Calculated properties

Task: estimate the DFT (PBE) result for monoclinic lithium sulfate.
Answer: volume 13 Å³ per atom
Measurements on it find a volume of 11.70 Å³/atom (diffraction).

Task: estimate the AM05 result for the (110) face of MnCoPdNi [Pmm2, #25] (6.5 Å film).
Answer: surface energy 2.1 J/m²

Task: estimate the DFT (r2SCAN) result for Zr substituting for Th in ThB6 [Pm-3m] (1 in 4) (remark: doubtful).
Answer: substitution energy 2.5 eV

Task: estimate the PBE+D3(BJ) result for Bi2Sb2S3Te3 [Cm, #8].
Answer: mean distance from Sb to its nearest neighbour 2.683 Å